{"compound": "Nb2TaN3", "space_group": "P-62m", "system": "neutral vacant tantalum site (Va_{Ta}), 36-atom host supercell, chemical potentials taken from the elemental phases", "method": "DFT (PBEsol)", "formation energy [eV]": 3.86}
{"compound": "TiO2-II", "space_group": "Pbcn", "system": "(001) facet, film thickness 9.8 Å", "method": "DFT-LDA", "surface energy [J/m2]": 1.49, "lab value": "TiO2 (rutile, P42/mnm): mean surface energy = 2.2 J/m² (calorimetry)"}
{"compound": "AgO4I", "space_group": "I-42m", "system": "(110) facet, film thickness 7.4 Å", "method": "SevenNet-l3i5 (machine-learned potential)", "surface energy [J/m2]": 0.03}
{"compound": "SnCSi6", "space_group": "R3m", "system": "aluminum atom occupying a carbon lattice site (Al_{C}), site fraction 1/4", "method": "MACE-MPA-0 (machine-learned potential)", "substitution energy [eV]": -0.75}
{"compound": "AgCl", "system": "slab model of the (001) surface, thickness ~11 Å, Cu replacing the outermost Ag atoms", "method": "DFT (PBEsol)", "calculated band gap [eV]": 0.40}
{"compound": "Hg2Zn8SeS5Te4", "space_group": "R3m", "method": "DFT (PBEsol)", "highest zone-centre vibration of the computed cell [cm⁻¹]": 324.1}
{"compound": "Cd2PdPt", "space_group": "C2/m", "system": "neutral cadmium-on-palladium antisite (Cd_{Pd}), 36 atoms per supercell", "method": "r2SCAN meta-GGA", "density of states within about 0.4 eV of the Fermi level [states/eV per atom]": 0.389}
{"compound": "ZnCdMgO3", "space_group": "P-3m1", "system": "neutral cadmium-on-magnesium antisite (Cd_{Mg}), 48-atom host supercell, chemical potentials taken from the elemental phases", "method": "SevenNet-l3i5 (machine-learned potential)", "formation energy [eV]": 3.72}
{"compound": "PbSiGe2", "space_group": "R3m", "system": "(11-20) facet, film thickness 10.4 Å", "method": "DFT-LDA", "density of states within about 0.2 eV of the Fermi level [states/eV per atom]": 0.269}
{"compound": "PtTaSe4", "space_group": "P-3m1", "system": "neutral interstitial platinum (Pt_{i}), 24 atoms per supercell", "method": "rev-vdW-DF2", "largest shift of a host atom [Å]": 0.375}
{"compound": "wurtzite BP", "space_group": "P63mc", "method": "MACE-MPA-0 (machine-learned potential)", "volume [Å³/atom]": 11.8, "lab value": "BP (F-43m): volume = 11.68 Å³/atom (diffraction)"}
{"compound": "marcasite-type RuP2", "space_group": "Pnnm", "method": "HSE06 hybrid DFT", "calculated smallest direct gap [eV]": 1.801}
{"compound": "SnPb4Se5", "space_group": "R-3m", "system": "(11-20) facet, film thickness 8.7 Å", "method": "DFT (PBE)", "ionization potential [eV]": 4.60}
{"compound": "MnS", "space_group": "R-3m", "system": "cadmium atom occupying a manganese lattice site (Cd_{Mn}), site fraction 1/14", "method": "DFT (PBE)", "lattice constant a [Å]": 3.662, "lattice constant c [Å]": 8.894, "mean distance from the doped site to its 6 nearest neighbours [Å]": 2.675, "change in volume per atom [%]": 2.026}
{"compound": "AlGa2AsSb2", "space_group": "Imm2", "system": "(100) facet, film thickness 8.6 Å", "method": "PBE+D3(BJ)", "remark": "doubtful: it includes the strain energy of another functional's geometry", "surface energy [J/m2]": 0.73}
{"compound": "zinc-blende GaP", "space_group": "F-43m", "system": "germanium atom occupying a gallium lattice site (Ge_{Ga}), x_Ge = 25%", "method": "RPBE", "calculated widest gap near the Fermi level [eV]": 0.547, "calculated gap between filled and empty levels [eV]": 0.000, "lab value": "GaP (F-43m): band gap = 2.24 eV (p-type)"}
{"compound": "MnP-type PtGe", "method": "DFT (PBE)", "formation energy [eV/atom]": -0.46, "lab value": "formation enthalpy = -91 kJ/mol (by direct synthesis calorimetry)"}
{"compound": "AlSb", "space_group": "I-4m2", "method": "DFT (PBE)", "lattice constant a [Å]": 4.409, "lattice constant c [Å]": 6.227, "density [g/cm³]": 4.081, "mean distance to the nearest neighbour [Å]": 2.699, "mean distance from Al to its 4 nearest neighbours [Å]": 2.699, "lab value": "AlSb (zincblende, F-43m): density = 4.25 g/cm³"}
{"compound": "SnMg2O4", "space_group": "Pbam", "system": "(100) facet, film thickness 5.2 Å", "method": "DFT (PBE)", "ionization potential [eV]": 6.60}
{"compound": "ordered Al0.4Ga0.6P", "space_group": "I-4m2", "system": "(100) facet, film thickness 3.9 Å", "method": "DFT (PBE)", "electron affinity [eV]": 3.74}
{"compound": "InGaAl6As8", "space_group": "P1", "method": "r2SCAN meta-GGA", "remark": "doubtful: it includes the strain energy of another functional's geometry", "formation energy [eV/atom]": -0.57}
{"compound": "ordered SnTe0.25S0.75Se", "space_group": "P3m1", "system": "2D sheet, 1-layer slab", "method": "r2SCAN+D3(BJ)", "ionization potential [eV]": 6.25}
{"compound": "ordered BiSbSe1.5Te1.5", "space_group": "Cm", "system": "(010) facet, film thickness 8.4 Å", "method": "DFT (PBE)", "ionization potential [eV]": 4.94}
{"compound": "cubic perovskite KBiO3", "space_group": "Pm-3m", "method": "DFT (PBEsol)", "elastic Debye temperature [K]": 441.4}
{"compound": "Nb4ZnAg2Al6Si3", "space_group": "Pmm2", "method": "PW91", "density of states within about 0.4 eV of the Fermi level [states/eV per atom]": 0.344}
{"compound": "ordered Sc0.75Al0.25N", "space_group": "C2/m", "system": "neutral vacant nitrogen site (Va_{N}) (next to 1 Al and 5 Sc), 32-atom host supercell, chemical potentials taken from the elemental phases", "method": "WC", "remark": "doubtful: it includes the strain energy of another functional's geometry", "formation energy [eV]": 4.11}
{"compound": "ordered In0.25Ga0.5Al0.25P", "space_group": "Cm", "system": "(010) facet, film thickness 4.0 Å", "method": "PBE0@PBE", "ionization potential [eV]": 6.47}
{"compound": "ordered Hf0.75Zr0.25S0.5SeTe0.5", "system": "2D sheet", "method": "r2SCAN+rVV10", "remark": "doubtful: it includes the strain energy of another functional's geometry", "formation energy [eV/atom]": -1.42}
{"compound": "PbSnSTe", "space_group": "R3m", "method": "PET-OMAD-S (machine-learned potential)", "formation energy [eV/atom]": -0.40}
{"compound": "chalcopyrite InCuSe2", "system": "(110) facet, film thickness 6.2 Å", "method": "DFT (PBE)", "calculated band gap [eV]": 0.83, "lab value": "bulk InCuSe2 (chalcopyrite, I-42d): band gap = 1.02 eV (approximate)"}
{"compound": "AlIn2P2As", "space_group": "P3m1", "system": "(11-20) facet, film thickness 6.2 Å", "method": "HSE06@PBE", "calculated band gap [eV]": 1.26}
{"compound": "In3Y", "system": "slab model of the (111) surface, ~10 Å thick", "method": "DFT (PBEsol)", "remark": "doubtful", "density of states within about 0.2 eV of the Fermi level [states/eV per atom]": 0.483}